DFT results

Q: What does GGA-PBE give for CdMgO6Sn2 (R3) (under 4 GPa pressure)?
A: The lattice constant a is 5.418 Å, the lattice constant c is 14.42 Å, the density is 6.390 g/cm³, the mean distance to the nearest neighbour is 2.077 Å, the shortest distance from Cd to its first shell of neighbours is 2.210 Å and the longest distance from Cd to its first shell of neighbours is 2.495 Å.

Q: What does rev-vdW-DF2 give for CSi2Sn (R3m) (under 2 GPa pressure)?
A: The lattice constant a is 3.067 Å, the lattice constant c is 24.35 Å, the density is 4.693 g/cm³, the mean distance to the nearest neighbour is 2.096 Å, the shortest distance from Si to its first shell of neighbours is 1.874 Å and the longest distance from Si to its first shell of neighbours is 1.910 Å.

Q: What does GGA-PBE give for RhCo2Ni (Pmm2)?
A: The lattice constant a is 2.601 Å, the lattice constant b is 4.143 Å, the lattice constant c is 4.432 Å, the density is 9.716 g/cm³ and the mean distance to the nearest neighbour is 2.524 Å.

Q: What does GGA-PBEsol give for PbS5Sn4 (I4/mmm) (-2% [001] uniaxial strain)?
A: The lattice constant a is 4.089 Å, the lattice constant c is 28.29 Å, the density is 5.913 g/cm³, the mean distance to the nearest neighbour is 2.802 Å, the shortest distance from S to its first shell of neighbours is 2.777 Å and the longest distance from S to its first shell of neighbours is 2.893 Å.
In the lab, unstrained PbS5Sn4 (montesite) shows a density of 5.66 g/cm³ (natural, massive; species status uncertain).

Task: estimate the r²SCAN result for Al10NbW (P312) ((0001) in-plane biaxial strain of +3%).
Answer: lattice constant a 5.054 Å, lattice constant c 8.788 Å, density 4.670 g/cm³, mean distance to the nearest neighbour 2.751 Å, shortest distance from W to its first shell of neighbours 2.734 Å and longest distance from W to its first shell of neighbours 2.918 Å

Task: estimate the GGA-PBE result for GaGeSiV9 (Pmm2).
Answer: lattice constant a 4.742 Å, lattice constant b 4.757 Å and lattice constant c 14.28 Å

Task: estimate the r²SCAN result for Ta2W2Ge3Si5 (Pm) (+2.4% uniaxial strain along [001]).
Answer: lattice constant a 4.645 Å, lattice constant b 4.633 Å, lattice constant c 8.253 Å, density 10.17 g/cm³, mean distance to the nearest neighbour 2.664 Å and shortest distance from Ge to its first shell of neighbours 2.672 Å

Q: What does PBE+D3(BJ) give for Mo3ReS4Se4 (P-6m2)?
A: The lattice constant a is 3.229 Å, the lattice constant c is 24.55 Å, the density is 6.876 g/cm³ and the mean distance to the nearest neighbour is 2.451 Å.

Task: estimate the GGA-PBEsol result for CrN2Nb (Pmm2) (+1.2% [001] uniaxial strain).
Answer: lattice constant a 2.729 Å, lattice constant b 2.800 Å, lattice constant c 4.896 Å, density 7.676 g/cm³, mean distance to the nearest neighbour 2.103 Å and shortest distance from N to its first shell of neighbours 2.087 Å

Q: What does GGA-PBE give for BaMnSb2 (I4/mmm) (remark: not the ground state)?
A: The lattice constant a is 4.484 Å, the lattice constant c is 24.62 Å, the density is 5.847 g/cm³, the mean distance to the nearest neighbour is 3.069 Å, the shortest distance from Mn to its first shell of neighbours is 2.754 Å and the longest distance from Mn to its first shell of neighbours is 2.754 Å.
As measured, it has a = 4.53, c = 24.34 Å (D023).

Task: estimate the PBE+U result for Bi2F12Mn (I-42d).
Answer: lattice constant a 8.157 Å and lattice constant c 16.77 Å

Q: What does GGA-PBEsol give for a 2D sheet of BiSbSeTe2?
A: The lattice constant a is 4.212 Å, the lattice constant b is 7.308 Å, the mean distance to the nearest neighbour is 2.984 Å and the height between the outermost atoms is 7.155 Å.

Q: What does GGA-PBE give for Co2PbSb (Amm2)?
A: The lattice constant a is 3.947 Å, the lattice constant b is 3.757 Å and the lattice constant c is 9.710 Å.

Task: estimate the GGA-PBE result for CoMnS2Te2 (Pm) ((001) in-plane biaxial strain of +2.4%) (remark: doubtful).
Answer: lattice constant a 5.187 Å, lattice constant b 3.761 Å, lattice constant c 5.980 Å, density 6.167 g/cm³, mean distance to the nearest neighbour 2.393 Å and shortest distance from S to its first shell of neighbours 2.292 Å

Task: estimate the GGA-PBE result for Sn4Ge3Si3 (Imm2) (-0.75% uniaxial strain along [001]).
Answer: lattice constant a 4.253 Å, lattice constant b 4.278 Å, lattice constant c 30.09 Å, density 4.713 g/cm³, mean distance to the nearest neighbour 2.565 Å and shortest distance from Si to its first shell of neighbours 2.496 Å

Q: What does GGA-PBE give for N2NbTi (R-3m)?
A: The lattice constant a is 3.051 Å, the lattice constant c is 15.18 Å, the density is 6.875 g/cm³ and the mean distance to the nearest neighbour is 2.147 Å.

Q: What does GGA-PBEsol give for NiPt (R-3m)?
A: The lattice constant a is 2.679 Å, the lattice constant c is 12.55 Å, the density is 16.20 g/cm³ and the mean distance to the nearest neighbour is 2.602 Å.

Q: What does GGA-PBEsol give for ordered NiGe0.5Si0.5 (P2_1)?
A: The lattice constant a is 4.581 Å, the lattice constant b is 4.527 Å, the lattice constant c is 4.601 Å, the density is 7.593 g/cm³, the mean distance to the nearest neighbour is 2.362 Å and the β of the conventional cell is 91.32 °.

Q: What does GGA-PBEsol give for ordered InP0.6Sb0.4 (Cm) ((001) in-plane biaxial strain of +1.2%)?
A: The lattice constant a is 14.51 Å, the lattice constant b is 4.390 Å, the lattice constant c is 10.62 Å, the density is 5.189 g/cm³, the mean distance to the nearest neighbour is 2.611 Å and the shortest distance from P to its first shell of neighbours is 2.545 Å.

Task: estimate the GGA-PBEsol result for C3Ge4Si7 (Imm2) (under 10 GPa pressure).
Answer: lattice constant a 3.436 Å, lattice constant b 3.440 Å, lattice constant c 34.74 Å, density 4.231 g/cm³, mean distance to the nearest neighbour 2.081 Å and shortest distance from Ge to its first shell of neighbours 2.250 Å

Task: estimate the PBE+D3(BJ) result for CrMoO6 (Pm) (remark: doubtful).
Answer: lattice constant a 4.244 Å

Task: estimate the GGA-PBE result for AuNiSi4 (P4/mmm).
Answer: lattice constant a 3.913 Å, lattice constant c 6.207 Å, density 6.429 g/cm³, mean distance to the nearest neighbour 2.424 Å, shortest distance from Au to its first shell of neighbours 2.617 Å and longest distance from Au to its first shell of neighbours 2.617 Å

Q: What does r²SCAN give for Sb2V3 (R-3m) ((0001) in-plane biaxial strain of -1%)?
A: The lattice constant a is 5.436 Å, the lattice constant c is 20.56 Å, the density is 7.505 g/cm³, the mean distance to the nearest neighbour is 2.643 Å, the shortest distance from V to its first shell of neighbours is 2.583 Å and the longest distance from V to its first shell of neighbours is 2.853 Å.
Experimentally, unstrained Sb2V3 (Fe3Sn2 type, R-3m) has a density of 7.27 g/cm³ (X-ray density, X-ray diffraction). Experimentally, unstrained Sb2V3 (R-3m) has a = 5.554, c = 20.337 Å (295 K, powder XRD).

Q: What does GGA-PBEsol give for MoP (P6_3/mmc)?
A: The lattice constant a is 3.204 Å, the lattice constant c is 12.74 Å, the density is 7.447 g/cm³, the mean distance to the nearest neighbour is 2.437 Å, the shortest distance from P to its first shell of neighbours is 2.433 Å and the longest distance from P to its first shell of neighbours is 2.448 Å.
Experimentally, MoP (P-6m2) has a density of 7.5 g/cm³.